DFT-r2SCAN predicts that YMn3Co2 [Cmmm] has a formation energy of -0.06 eV/atom.
r2SCAN+rVV10 gives tetragonal rubidium mercury oxide Rb₂HgO₂ [I4/mmm, No. 139] a magnetic moment of 0.00 μB/atom.
r2SCAN+U predicts that CsCo2F7 [P4/mmm] has a computed direct band gap of 2.49 eV.
r2SCAN+rVV10 gives NaCaV2Se4 [P2/m] a cell volume per atom of 21.1 Å3/atom.
DFT-r2SCAN gives rhombohedral titanium tin boride Ti₂SnB [R3̄m, No. 166] an energy relative to competing phases of 112 meV per atom and an electronic DOS g(EF) of 0.44 per eV per atom.
DFT-r2SCAN gives rhombohedral vanadium nickel silicide V₂Ni₃Si [R3̄m, No. 166] (remark: the magnetic order is undecided) a maximum local magnetic moment of 1.58 μ_B, a saturation magnetisation μ_0M_s of 0.20 T, a spin polarization ratio at the Fermi energy (absolute value) of 15 % and an E(lowest non-FM order) − E(FM) of -1 meV per magnetic atom.
DFT-PBE gives hexagonal titanium niobium indium boride TiNb₂InB₄ [P6̄m2, No. 187] a magnetic moment of 0.00 μB/atom.
r2SCAN+rVV10 predicts that monoclinic PNH₃Cl₃ [P2₁/m, No. 11] has a crystal density of 2.06 g/cm^3, an energy relative to competing phases of 94 meV per atom and a cohesive energy of the solid of 3.07 eV/atom.
DFT-PBE predicts that NbBeBO [Cm] has a crystal density of 5.14 g/cm^3, an energy relative to competing phases of 486 meV per atom, a cohesive energy of the solid of 6.30 eV/atom and an electronic DOS g(EF) of 0.20 per eV per atom.
r2SCAN+U gives orthorhombic Ni₃O₃(OH) [Imma, No. 74] a maximum local magnetic moment of 1.66 μ_B, a saturation magnetisation μ_0M_s of 0.00 T and an E(lowest non-FM order) − E(FM) of -67 meV per magnetic atom.
PBE linear response, Monte Carlo gives tetragonal cobalt hydride Co₅H [I4/m, No. 87] (transition: Curie) a Curie temperature from linear response of 1346 K.
r2SCAN+rVV10 gives tetragonal manganese iron sulfide Mn₅Fe₂S₈ [P4̄2m, No. 111] a maximum local magnetic moment of 4.14 μ_B, a saturation magnetisation μ_0M_s of 0.56 T and an E(lowest non-FM order) − E(FM) of -320.9 meV per magnetic atom.
DFT-r2SCAN predicts that monoclinic Cs₃K(O₂)₂ [Pm, No. 6] has a formation energy of -1.14 eV/atom.
r2SCAN+rVV10 predicts that orthorhombic NaV₂HSe₂ [Amm2, No. 38] has a cell volume per atom of 17.8 Å3/atom.
DFT-r2SCAN gives rhombohedral zirconium nickel zinc antimonide ZrNi₂ZnSb₂ [R3m, No. 160] a cell volume per atom of 18.2 Å3/atom.
r2SCAN+D4 predicts that triclinic (P₃N₃Br₂Cl₄)(Br₂) [P1, No. 1] has a magnetic moment of 0.00 μB/atom.
When SrAgP (P63/mmc) is measured, the volume is 23.09 Å³/atom (diffraction). DFT-r2SCAN gives hexagonal strontium silver phosphide SrAgP [P6₃/mmc, No. 194] a cell volume per atom of 23.3 Å3/atom.
r2SCAN, quasi-harmonic to first order gives triclinic Mg₅B₆O₁₄ [P1̄, No. 2] an average linear CTE at room temperature (r2SCAN) of 9.7 10⁻⁶/K, an average linear thermal expansion coefficient from 300 to 1000 K calculated with r2SCAN of 11.7 10⁻⁶/K, a r2SCAN-calculated mean Grüneisen constant at room temperature of 1.14 and a constant-volume thermal pressure coefficient at room temperature from the r2SCAN functional of 2.84 MPa/K.
Measurements on MoSeS (Janus 1H monolayer, P3m1) find an optical gap of 1.75 eV (monolayer, 77 K, photoluminescence). DFT-HSE06 gives 3R-MoSeS a computed electronic band gap of 1.40 eV.
DFT-r2SCAN predicts that orthorhombic tantalum osmium germanide Ta₄Os₂Ge₃ [Amm2, No. 38] has a magnetic moment of 0.00 μB/atom.
r2SCAN+rVV10 gives MgGa2Te4 [I-4] a cell volume per atom of 31.9 Å3/atom.
DFT-r2SCAN predicts that orthorhombic BeBO₂F [Pna2₁, No. 33] has a cell volume per atom of 8.4 Å3/atom.
r2SCAN+U gives monoclinic MnPO₄·H₂O [C2/c, No. 15] a computed direct band gap of 2.19 eV.
DFT-r2SCAN predicts that tetragonal YbBrF [P4/nmm, No. 129] has a cell volume per atom of 20.6 Å3/atom.